First-principles data

At the HSE06 hybrid DFT level, As1 Ba1 Mg1 P1 Sr1 (Cmc2₁, orthorhombic) shows an electronic permittivity of 7.33, a refractive index of 2.71, a birefringence of 0.035, a reflectance below the gap of 0.212 and an electronic polarisability of 23.7 Å³ per formula unit.
According to r2SCAN meta-GGA, Al1 Nb1 O12 P2 S1 (Cc, monoclinic) has a vibrational free energy (50 K) of 98 meV/atom, a vibrational free energy (100 K) of 97 meV/atom, a vibrational free energy (200 K) of 90 meV/atom, a vibrational free energy (298 K) of 77 meV/atom, a vibrational free energy (600 K) of 7 meV/atom and a vibrational free energy (1000 K) of -136 meV/atom.
At the r2SCAN meta-GGA level, Rb3Nb(O2)4 (I-42m) shows a rms displacement along one axis at 298 K (Rb) of 0.161 Å, a rms displacement along one axis at 298 K (Nb) of 0.101 Å and a rms displacement along one axis at 298 K (O) of 0.143 Å.
At the r2SCAN+U level, NdFeO3 (Pnma) (at 600 K) shows a lattice thermal conductivity within one 100 nm grain (a) of 2.2 W/(m K), a lattice thermal conductivity within one 100 nm grain (b) of 2.7 W/(m K) and a lattice thermal conductivity within one 100 nm grain (c) of 2.5 W/(m K).
According to r2SCAN+rVV10, H1 Rb2 Sb1 Sn1 (P2₁/m, monoclinic) (300 K) has a lattice thermal conductivity within one 100 nm grain (a) of 0.63 W/(m K), a lattice thermal conductivity within one 100 nm grain (b) of 1.1 W/(m K) and a lattice thermal conductivity within one 100 nm grain (c) of 0.70 W/(m K).
In experiments on PbO (P4/nmm), the smallest direct gap is 2.84 eV (300 K, optical absorption). According to r2SCAN+rVV10, β-PbO has a calculated least direct gap with spin-orbit coupling of 2.61 eV.
According to PBEsol + SOC, Nb1 Ta4 (I4/m, tetragonal) has a plasma energy of 7.6 eV, a root mean square Fermi speed of 0.54 ×10⁶ m/s, a states of both spins at Fermi level of 1.34 per eV per atom, an electron phonon coupling lambda of 1.00, a transport electron phonon coupling of 0.96 and a phonon energy below which half of the transport coupling lies of 13 meV.
According to r2SCAN meta-GGA, Sr6GaN5 (P63/mcm) (at 600 K) has a lattice thermal conductivity of 1.8 W/(m K), an isotopically pure lattice thermal conductivity of 1.8 W/(m K), a lattice thermal conductivity in 100 nm grains of 1.6 W/(m K), a lattice thermal diffusivity of 0.95 mm²/s, an isochoric heat capacity of 1.92 MJ/(m³ K) and a heat capacity weighted anharmonic linewidth percent of frequency of 6.7.
At the r2SCAN meta-GGA level, Ba3 Nb6 O26 Si4 (P-62m, hexagonal) (remark: has imaginary modes) shows an electronic permittivity of 4.23, a refractive index of 2.06, a birefringence of 0.199, a reflectance below the gap of 0.119, an electronic polarisability of 67.7 Å³ per formula unit and a highest polar longitudinal frequency of 1223 cm-1.
According to r2SCAN + SOC, electrons in SrAg2MgF6 (P21/c) has a Seebeck coefficient at 300 K (doping 1e+18 per cm³) of -409 μV/K, a Seebeck coefficient at 300 K (doping 1e+19 per cm³) of -218 μV/K and a Seebeck coefficient at 300 K (doping 1e+20 per cm³) of -71 μV/K.
According to r2SCAN meta-GGA, Co₂CrGa Heusler alloy (remark: without LO-TO splitting) has a highest zone-center phonon of 265 cm⁻¹.
According to r2SCAN + SOC, electrons in InGa3Sb4 (P-43m) (remark: The undoped crystal's own electrons and holes change the coefficient by 10 μV/K or more up to 10¹⁸ per cm³ at 600 K and up to 10¹⁹ at 900 K, and the second set's often at heavier doping and lower temperature too. Those values hang on the gap, and on giving electrons and holes the same relaxation time. r2SCAN can close a real gap) has a highest power factor over relaxation time (300 K) of 8.3 ×10¹⁰ W/(m K² s), a highest power factor over relaxation time (600 K) of 28 ×10¹⁰ W/(m K² s) and a highest power factor over relaxation time (900 K) of 53 ×10¹⁰ W/(m K² s).